Calculated properties

Compound  Symmetry  Case  Functional  Remark  Refractive index  Birefringence  observed
zincblende cadmium telluride  F4̄3m  -  GGA-PBE  of the electrons alone, at long wavelengths  3.01  0.000  refractive index = 2.84 (zincblende, single crystal, at 1000 nm)
tetragonal gadolinium cuprate (Gd₂CuO₄)  I4/mmm  -  PBEsol+U  of the electrons alone, at long wavelengths, on the crystal relaxed again in that, with a U of 7 eV on Cu  2.63  0.649  -
orthorhombic copper germanate  Pmma  -  PBEsol+U  of the electrons alone, at long wavelengths, on the crystal relaxed again in that, with a U of 7 eV on Cu  2.03  0.246  -
cubic YIG (Y₃Fe₅O₁₂)  Ia3̄d  -  BLYP  of the electrons alone, at long wavelengths  3.09  0.000  refractive index = 2.22 (single crystal, at 1153 nm)
cubic magnesium oxide (MgO)  Fm3̄m  -  BLYP  of the electrons alone, at long wavelengths  1.77  0.000  refractive index = 1.74 (periclase, visible light)
wurtzite aluminum nitride  P6₃mc  -  GGA-PBE  of the electrons alone, at long wavelengths  2.13  0.0518  refractive index = 2.1
γ-copper(I) bromide  -  -  RPBE  of the electrons alone, at long wavelengths  2.40  0.000  refractive index = 2.12 (printed as n_e)
B1 magnesium sulfide  -  -  HSE06+D3  of the electrons alone, at long wavelengths  2.23  0.000  refractive index = 2.268 (at 589 nm, 298 K)
orthorhombic bismuth niobate  -  -  revPBE  of the electrons alone, at long wavelengths  2.38  0.0976  -
BaSm2CuO5  Pnma  -  PBE+D3  of the electrons alone, at long wavelengths  2.59  0.544  -
alpha-Al2O3  R-3c  -  revPBE+D3  of the electrons alone, at long wavelengths  1.80  0.00925  refractive index = 1.768 (sapphire, single crystal, at 587.6 nm), size of the birefringence = 0.008 (corundum, single crystal, visible)
neodymium aluminate perovskite  R3̄c  -  r2SCAN meta-GGA  of the electrons alone, at long wavelengths  2.06  0.0278  -
LiGaO2  Pna21  on the r2SCAN structure  HSE06 hybrid DFT  on the structure from r²SCAN, of the electrons alone, at long wavelengths  1.73  0.0280  refractive index = 1.7351 (single crystal, at 580 nm, least principal value)
tetragonal yttrium orthovanadate (YVO₄)  I4₁/amd  structure relaxed at the r²SCAN level  GGA-PBEsol  on the structure from r²SCAN, of the electrons alone, at long wavelengths  2.07  0.208  refractive index = 2.1 (tetragonal, single crystal, average index), size of the birefringence = 0.2268 (single crystal, at 589 nm, positive uniaxial)
Be2SiO4  R-3  on the r2SCAN+D4 structure  r2SCAN meta-GGA  of the electrons alone, at long wavelengths  1.66  0.0144  refractive index = 1.654 (phenacite, at 589 nm, single listed index), size of the birefringence = 0.016 (phenakite, single crystal, at 589 nm)
zinc-blende ZnSe  F-43m  -  PBE+D3  of the electrons alone, at long wavelengths  2.69  0.000  refractive index = 2.4 (infrared)
rocksalt rubidium iodide  Fm3̄m  -  HSE06+D3  of the electrons alone, at long wavelengths  1.65  0.000  refractive index = 1.6474 (at 589.3 nm)
hexagonal lithium iodate  -  -  GGA-PBEsol  of the electrons alone, at long wavelengths  2.00  0.131  refractive index = 1.86 (single crystal), size of the birefringence = 0.1406 (α, single crystal, at 1060 nm)
KVO3  Pbcm  -  PBE0  of the electrons alone, at long wavelengths  1.70  0.0819  refractive index = 1.842 (at 589 nm, middle principal value), size of the birefringence = 0.142
Bi4O3(BO3)2  P21/c  -  B3LYP  of the electrons alone, at long wavelengths  2.14  0.0562  -
monoclinic samarium niobate (SmNbO₄)  C2/c  -  HSEsol  of the electrons alone, at long wavelengths  2.08  0.105  -
zincblende zinc telluride  -  -  GGA-PBE  of the electrons alone, at long wavelengths  3.01  0.000  refractive index = 2.71 (zincblende, single crystal, at 5100 nm, wedge exit angles)
Sr5Nb4O15  P-3c1  -  revPBE  of the electrons alone, at long wavelengths  2.19  0.154  -
monoclinic potassium trimolybdate (K₂Mo₃O₁₀)  C2/c  -  r2SCAN meta-GGA  of the electrons alone, at long wavelengths  1.77  0.0883  -